SiSn (I$\bar{4}$m2) / DFT (PBE) / volume: 22.0 Å³/atom
SnPbSe$_{2}$ (R$\bar{3}$m) / AM05 / volume: 27.5 Å³/atom
CuCo2InO4 (C2/m), +2% biaxial strain in the (001) plane / DFT (PBE) / volume: 11.5 Å³/atom
rutile titanium(IV) oxide / PET-OMAD-S (machine-learned potential) / volume: 10.3 Å³/atom [experiment: volume 10.41 Å³/atom (diffraction)]
Ge$_{2}$Si$_{3}$ (R3m) / GFN1-xTB (tight binding) / volume: 22.8 Å³/atom
Pt2Ni3Cu5 (C2/m) / DFT (PBE) / volume: 12.4 Å³/atom
Zr4W3N7 (C2/m) / PET-MAD-S 1.6 (machine-learned potential) / volume: 11.5 Å³/atom
ZnCd$_{3}$S$_{3}$Se (Pm), uniaxially strained by +2.25% along [010] / Stillinger-Weber (force field) / volume: 24.6 Å³/atom
bismuth orthotantalate (I$\bar{4}$m2), external pressure of 5 GPa / TPSS / volume: 15.5 Å³/atom [experiment: BiTaO4 (Pnna) at ambient pressure: volume 13.72 Å³/atom (diffraction)]
PbGe (F$\bar{4}$3m) / PET-OMat-S (machine-learned potential) / volume: 33.5 Å³/atom
CdBaAsF (P4/nmm), uniaxially strained by +1% along [001] / MACE-MPA-0 (machine-learned potential) / volume: 24.7 Å³/atom
Al$_{2}$PAs (Pm) / PET-OMat-S (machine-learned potential) / volume: 22.2 Å³/atom
rutile GeO2 (P42/mnm), -1% biaxial strain in the (001) plane / PET-OMat-S (machine-learned potential) / volume: 9.6 Å³/atom [experiment: unstrained GeO2 (P42/mnm): volume 9.26 Å³/atom (diffraction)]
ScGeBi$_{3}$Se$_{7}$ (P3m1) / rev-vdW-DF2 / volume: 26.9 Å³/atom
matlockite-type BaFBr (P4/nmm) / PET-OMat-S+D3(BJ) (machine-learned potential) / volume: 25.6 Å³/atom [experiment: volume 25.20 Å³/atom (diffraction)]
tetragonal yttrium(III) phosphate / MACE-MPA-0 (machine-learned potential) / volume: 12.4 Å³/atom [experiment: volume 11.87 Å³/atom (diffraction)]
CsNdNi4As4 (C2/m) / MACE-MPA-0 (machine-learned potential) / volume: 19.7 Å³/atom
CoAl (R-3m), -1.5% uniaxial strain along [11-20] / SevenNet-0 (machine-learned potential) / volume: 12.7 Å³/atom
PbBi$_{2}$Ba (P4/mmm) / WC / volume: 32.6 Å³/atom
Mo$_{2}$W$_{5}$ (I4/mmm), +2.4% (001) biaxial strain / DFT (PBE) / volume: 16.6 Å³/atom
Ni$_{2}$CoFe$_{4}$ (R$\bar{3}$m) / DFT (PBE) / volume: 11.6 Å³/atom
V$_{3}$Hf (P4/mmm) / PET-OMat-S (machine-learned potential) / volume: 15.7 Å³/atom
Ga$_{4}$InAs$_{5}$ (Imm2), -1% (001) biaxial strain / GFN1-xTB (tight binding) / volume: 24.0 Å³/atom
SnAl$_{5}$Eu$_{5}$ (P$\bar{6}$m2) / PBE+U / volume: 27.7 Å³/atom
Cd7ZnS4Te4 (R3m) / Stillinger-Weber (force field) / volume: 28.2 Å³/atom
ZrO2 (P42/nmc), -0.5% biaxial strain in the (001) plane / SevenNet-l3i5 (machine-learned potential) / volume: 11.7 Å³/atom [experiment: unstrained ZrO2 (P42/nmc): volume 11.16 Å³/atom (diffraction)]
Al$_{2}$NiTi (I4/mmm), uniaxially strained by +4.5% along [001] / r2SCAN meta-GGA (remark: doubtful) / volume: 14.0 Å³/atom
In$_{12}$CuAg$_{2}$Au (Pmm2), +1.6% (100) biaxial strain / DFT (PBEsol) / volume: 24.2 Å³/atom
Si$_{3}$C$_{2}$Ge (P3m1) / DFT (PBEsol) / volume: 12.9 Å³/atom
hafnium titanate (P2$_{1}$), -0.75% (001) biaxial strain / PET-OMat-S+D3(BJ) (machine-learned potential) / volume: 10.5 Å³/atom
GeSi$_{2}$O$_{6}$ (C2) / PET-OMat-S (machine-learned potential) / volume: 13.6 Å³/atom
Ni$_{2}$PtTiSi$_{4}$ (Pm) / DFT (PBEsol) / volume: 13.4 Å³/atom